{"formula": "tetragonal HfTiPd2Cu2Al2", "sg": "P-4m2", "xc": "PET-MAD-S 1.6 (machine-learned potential)", "average volume per atom [Å3/atom]": 14.9}
{"formula": "orthorhombic Y2PSe", "sg": "Cmcm", "xc": "PET-MAD-S 1.6 (machine-learned potential)", "average volume per atom [Å3/atom]": 23.8}
{"formula": "GaMg3", "sg": "Pm-3m", "xc": "PBEsol", "average volume per atom [Å3/atom]": 20.0}
{"formula": "monoclinic HfTaTeSSe2", "sg": "C2/m", "xc": "r2SCAN+D3(BJ)", "average volume per atom [Å3/atom]": 24.5}
{"formula": "rhombohedral La6Li6BiSb7", "sg": "R3", "xc": "MACE-MPA-0 (machine-learned potential)", "average volume per atom [Å3/atom]": 25.9}
{"formula": "monoclinic Ag3SnSb", "sg": "P2_1/m", "xc": "PET-OMat-S (machine-learned potential)", "average volume per atom [Å3/atom]": 22.1}
{"formula": "cubic Sc6AlGaO", "sg": "F-43m", "xc": "HSE06", "average volume per atom [Å3/atom]": 18.9}
{"formula": "monoclinic Rh2P2SeS", "sg": "P2_1", "xc": "HSE06", "average volume per atom [Å3/atom]": 15.5}
{"formula": "tetragonal HfTa2Ge2", "sg": "P4/mbm", "xc": "PBEsol", "average volume per atom [Å3/atom]": 16.8}
{"formula": "monoclinic TaNb2MoAs8", "sg": "Pm", "xc": "PET-OMat-S (machine-learned potential)", "average volume per atom [Å3/atom]": 18.2}
{"formula": "tetragonal Hf4TaNb3N4", "sg": "I4mm", "xc": "PBEsol", "average volume per atom [Å3/atom]": 13.8}
{"formula": "orthorhombic MgHg4S2Se3", "sg": "Imm2", "xc": "r2SCAN", "average volume per atom [Å3/atom]": 27.5}
{"formula": "Ag2GeS2Se", "sg": "Cmc21", "xc": "HSE06", "average volume per atom [Å3/atom]": 23.9}
{"formula": "monoclinic La2I5", "sg": "P2_1/m", "xc": "MACE-MPA-0 (machine-learned potential)", "remark": "doubtful: it relaxed to a cell whose proportions differ from the given one's by over 8%", "average volume per atom [Å3/atom]": 45.5, "lab value": "volume = 39.52 Å³/atom (293 K, diffraction)"}
{"formula": "monoclinic Sr5N2Se2", "sg": "C2/m", "xc": "LDA", "average volume per atom [Å3/atom]": 24.8}
{"formula": "triclinic Ti5Mo", "sg": "P-1", "xc": "r2SCAN", "average volume per atom [Å3/atom]": 16.8}